Calculated properties

With hybrid DFT (HSE06), we obtain for Ba2Ga3Al4Ge (space group P-4m2) a volume of 22.8 Å^3/atom.
Calculations on Br2FLa (space group No. 194) (fixed LaFI2 cell) with rev-vdW-DF2 yield a calculated direct band gap of 3.693 eV.
With vdW-DF3-opt2, we obtain for BiTiZr (space group No. 129) an electronic density of states near the Fermi level (within about 0.2 eV) of 1.390 states/eV per atom.
With DFT (PBEsol), we obtain for Ba6N6ORe2 (space group No. 148) a bulk modulus of 61 GPa.
Calculations on CdHg3Mg4S2Se6 (space group Cm) with PBEsol+D3(BJ) yield an electron band mass of 0.08 mₑ.
Calculations on KLaO6TiZr (space group No. 216) with GW (G₀W₀@r2SCAN) yield a calculated direct band gap of 3.868 eV.
With PET-MAD-S 1.6 (machine-learned potential), we obtain for MoAsP (space group Pca21) a volume of 16.1 Å^3/atom.
As measured, unstrained VNi2 (Immm) has a volume of 11.57 Å³/atom (diffraction). Calculations on Pt2Mo-type VNi2 (space group Immm) (+2.4% biaxial strain in the (001) plane) with DFT (r2SCAN) yield a volume of 11.5 Å^3/atom.
In experiments on unstrained Cu2MgS4Si (Pmn21), the volume is 18.83 Å³/atom (293 K, diffraction). Calculations on wurtzite-stannite Cu2MgS4Si (-1% (001) biaxial strain) with DFT (r2SCAN) yield a volume of 18.3 Å^3/atom.
With DFT (PBEsol), we obtain for Au3AgSn3 (space group Cm) (+0.5% biaxial strain in the (100) plane) a volume of 21.7 Å^3/atom.
With PET-OMat-S (machine-learned potential), we obtain for AuNiS2 (space group No. 194) a lowest zone-centre optic mode frequency (negative when imaginary) of 39.39 1/cm.
With DFT (PBEsol), we obtain for B8CrW (space group No. 31) an electronic density of states near the Fermi level (within about 0.4 eV) of 0.120 states/eV per atom.